{"compound": "Ag4Y6CeLa", "space_group": "I4/mmm", "method": "MACE-MPA-0 (machine-learned potential)", "polycrystalline transverse sound velocity [km/s]": 1.986, "θ_D from the mean sound velocity [K]": 218.3}
{"compound": "SrP", "space_group": "Immm", "method": "vdW-DF3-opt2", "remark": "doubtful: the gap is so narrow that the bands may be crossed or inverted", "calculated band-gap energy [eV]": 0.1}
{"compound": "Mo3Ti", "space_group": "Fm-3m", "method": "GGA-PBEsol", "bulk modulus K [GPa]": 238}
{"compound": "Pt2S3Te", "space_group": "P3m1", "method": "HSE06+D3(BJ)", "remark": "doubtful: it relaxed to a cell whose proportions differ from the given one's by over 8%", "bulk modulus K [GPa]": 71}
{"compound": "Zr3S2SeTe3", "space_group": "Cm", "system": "external pressure of 6 GPa", "method": "LDA", "density of states within about 0.2 eV of the Fermi energy [states/eV per atom]": 0.541}
{"compound": "V2Hf2CN2", "space_group": "Imm2", "method": "HISS", "calculated band-gap energy [eV]": 0.0}
{"compound": "CaCo2Si2", "space_group": "I4/mmm", "system": "+1.2% biaxial strain in the (001) plane", "method": "BEEF-vdW", "average volume per atom [Å³/atom]": 15}
{"compound": "Ga2S2Te", "space_group": "I4_1md", "method": "GGA-PBEsol", "stiffness matrix element C44 [GPa]": 21.61, "VRH Poisson's ratio": 0.209, "aggregate compressional wave velocity V_P [km/s]": 3.527, "polycrystalline transverse sound velocity [km/s]": 2.138, "θ_D from the mean sound velocity [K]": 240.2}
{"compound": "Ni2Te", "space_group": "Cmcm", "system": "+1% isotropic strain within the (010) plane", "method": "LDA", "average volume per atom [Å³/atom]": 17}
{"compound": "tetragonal tin monophosphide", "method": "PET-OMAD-S (machine-learned potential)", "average volume per atom [Å³/atom]": 22}
{"compound": "Na2KP", "space_group": "Pmmn", "system": "+1.5% biaxial strain parallel to (001), zero out-of-plane strain", "method": "r²SCAN", "min. optical phonon freq. at Γ (imag. as negative) [1/cm]": 51.84}
{"compound": "AlHf2Si2", "space_group": "Immm", "system": "+0.8% isotropic strain within the (010) plane", "method": "HSE", "calculated band-gap energy [eV]": 0.0}
{"compound": "Sr6AsN", "space_group": "C2/m", "system": "uniaxially strained by -3% along [100]", "method": "CHGNet 0.3.0 (machine-learned potential)", "strain energy per atom [meV per atom]": 1.833, "uniaxial stress (+ tensile, − compressive) [GPa]": -0.482}
{"compound": "Li5PTe", "space_group": "P4/mmm", "method": "DD-PBE0", "calculated lowest direct bandgap [eV]": 2.540}
{"compound": "AlPbAgTe3", "space_group": "Cm", "method": "HSE", "average volume per atom [Å³/atom]": 35}
{"compound": "Cd2YbSb2", "space_group": "P-3m1", "method": "GGA-PBEsol", "remark": "without LO-TO splitting", "maximum zone-center phonon frequency (no LO-TO splitting) [1/cm]": 139}
{"compound": "BiCa2Br", "space_group": "R-3m", "method": "HSE", "calculated lowest direct bandgap [eV]": 1.154}
{"compound": "zinc aluminum selenide", "space_group": "P-42m", "system": "uniaxially strained by -0.75% along [110]", "method": "r²SCAN", "strain energy per atom [meV per atom]": 0.394, "uniaxial stress (+ tensile, − compressive) [GPa]": -0.706}
{"compound": "zinc telluride", "method": "LDA", "remark": "doubtful", "ε_s": 11, "expt.": "static permittivity = 10.1"}
{"compound": "GaCuLaSr", "space_group": "F-43m", "method": "MS-B86bl", "calculated band-gap energy [eV]": 0.0}
{"compound": "FeB-type MnB", "space_group": "Pnma", "system": "+1% biaxial strain in the (100) plane", "method": "GGA-PBEsol", "density of states within about 0.2 eV of the Fermi energy [states/eV per atom]": 0.572, "spin polarization near the Fermi level [%]": 30.89, "largest atomic spin magnetic moment [μ_B]": 1.789, "strain energy per atom [meV per atom]": 2.699, "average of the two in-plane principal stresses (tension taken as positive) [GPa]": 5.485}
{"compound": "InGaNSb", "space_group": "Pmn21", "method": "r2SCAN+rVV10+SOC", "remark": "doubtful: it includes the strain energy of another functional's geometry", "formation energy from the elements [eV/atom]": -0.1}
{"compound": "CaCsRbH4", "space_group": "I4mm", "method": "PET-MAD-S 1.6 (machine-learned potential)", "bulk modulus K [GPa]": 17}
{"compound": "Zr6Al2GaC3", "space_group": "C2/m", "system": "-3% biaxial strain in the (001) plane", "method": "PET-OMAD-S (machine-learned potential)", "strain energy per atom [meV per atom]": 25.62, "average of the two in-plane principal stresses (tension taken as positive) [GPa]": -8.487}